We ran r2SCAN on Mo3Cr22Ni50 [P1] and found that its shear modulus is 100 GPa and its Young's modulus is 256 GPa.
When TiCr2 [Fd-3m] is calculated with PBEsol, the formation energy is -0.11 eV per atom.
We ran r2SCAN on the (10-113) face of Li7Mg6 [R-3m] (remark: on (1 0 −1 13), next to Li) and found that its barrier to splitting gaseous H2 in r2SCAN is 0.317 eV and its transition-state energy for splitting H2 in r2SCAN is 0.32 eV.
We ran r2SCAN on Sc2Mo3Ge4 [Pnma] and found that its shear modulus is 92 GPa and its Young's modulus is 233 GPa.
When Ta5Ge3 [I4/mcm] is calculated with RPBE, the adsorption energy of H by RPBE is -0.97 eV.
When the (111) face of NpIn3 [Pm-3m] is calculated with RPBE, the adsorption energy of H by RPBE is 0.14 eV.
When RbPtAs [Cmcm] is calculated with r2SCAN, the volume is 24.2 Å³ per atom.
We ran r2SCAN on the (310) face of ZnTa2N4 [Fd-3m] and found that its surface energy is 1.76 J/m².
We ran r²SCAN+rVV10 on In3AlAs4 [I-42m] and found that its volume is 26.6 Å³ per atom.
We ran r2SCAN on LaNd63 [Fm-3m] and found that its density is 6.74 g/cm³, its energy above competing phases is 13 meV/atom and its states at Fermi level is 1.33 per eV per atom.
When Ca16Cr15VO48 [P-1] is calculated with r²SCAN+U, the calculated band gap is 0.33 eV.
When SrMg2Ag4 [I4/mmm] is calculated with r²SCAN+rVV10, the density is 6.44 g/cm³, the energy above competing phases is 16 meV/atom, the cohesive energy is 2.82 eV/atom and the states at Fermi level is 0.38 per eV per atom.
We ran r2SCAN on the (10-11) surface of Mo2AlGe3 [P3212] and found that its surface energy is 1.94 J/m².
We ran r²SCAN+rVV10 on Mg2TiN2 [P-3m1] and found that its formation energy is -1.23 eV per atom.
Experiment gives Ca2SiO4 (P21/c) a volume of 12.33 Å³/atom (diffraction). When larnite (C2S) is calculated with r2SCAN, the volume is 12.2 Å³ per atom.
When Sm2OS2 [P2_1/c] is calculated with HSE06, the density is 6.16 g/cm³ and the energy above competing phases is 4 meV/atom.
We ran r2SCAN on the (010) surface of BaGa2GeS6 [P1] and found that its surface energy is 0.46 J/m².
We ran r2SCAN on SnGe3 [P-4m2] and found that its bulk modulus is 61 GPa.
We ran r2SCAN on the (031) surface of Pd3P [Pnma] and found that its surface energy is 1.28 J/m².
We ran r2SCAN on the (110) face of thallium trifluoride (TlF3) [Immm] and found that its ionization energy is 9.69 eV.
We ran HSE06 on BaGa2As2 [P2_1/c] and found that its calculated least direct gap is 1.82 eV.
We ran r²SCAN+rVV10 on HfSeS [P3m1] and found that its shear modulus is 26 GPa and its Young's modulus is 63 GPa.
We ran the study of doping limits (r²SCAN+rVV10, against HSE06's band edges) on MgGeSb2 [I-42d] and found that its n-type doping limit below the conduction-band bottom is 0.13 eV and its p-type doping limit above the valence-band top is -0.10 eV.
When the (101) face of defect chalcopyrite zinc gallium sulfide is calculated with r2SCAN (remark: may be polar), the surface energy is 0.59 J/m².
When Cu2MgSnTe4 [I-4] is calculated with r2SCAN, the volume is 29.9 Å³ per atom.
When melilite-type dibarium magnesium disilicate is calculated with DD-r²SCANH with spin-orbit coupling, the excess of the least direct gap over the band gap by DD-r2SCANH is 0.08 eV.
We ran revTPSS on Mn3Pd7 [C2/m] and found that its volume is 14.4 Å³ per atom.
When Y2SiSe [R-3m] is calculated with r²SCAN+rVV10, the volume is 24.6 Å³ per atom.
As measured, MnWO4 (P2/c) has a density of 7.25 g/cm³ (huebnerite). We ran r²SCAN+U+rVV10 on MnWO4 [P2/c] and found that its density is 7.31 g/cm³ and its energy above competing phases is -106 meV/atom.
When Sr3Ga2O6 [I4/mmm] is calculated with HSE06, the static dielectric constant is 16.2.
We ran r2SCAN on the (112) face of ThCoBC [P4/nmm] (no spin) and found that its work function is 2.88 eV.
We ran r²SCAN+rVV10 on the (010) face of Ca2CdAs2 [Cmc2_1] and found that its surface energy is 0.96 J/m².